We ran HSE06 hybrid DFT on AgIn2PS2 in I-4m2, no. 119 (remark: doubtful: it includes the strain energy of another functional's geometry) and found that its ΔE_f is -0.5 eV/atom.

We ran DFT (PBEsol) on NiSi2 in Pnnm and found that its ΔE_f is -0.3 eV/atom. Experiment gives NiSi2 (CaF2 type, Fm-3m) a formation enthalpy of -20.7 kcal/mol.

When ilmenite NiTiO3 in R-3, no. 148 (-1% uniaxial strain along [0001]) is calculated with SevenNet-l3i5 (machine-learned potential) (remark: not the ground state; without LO-TO splitting), the top zone-centre optical mode is 661 1/cm. When unstrained NiTiO3 (R-3) is measured, the highest zone-centre phonon is 705 cm⁻¹ (powder, Raman spectroscopy).

When MgSn4Se5 in R-3m, no. 166 (+1% biaxial strain in the (0001) plane, other dimensions held) is calculated with DFT (PBEsol) (remark: without LO-TO splitting), the top zone-centre optical mode is 221 1/cm.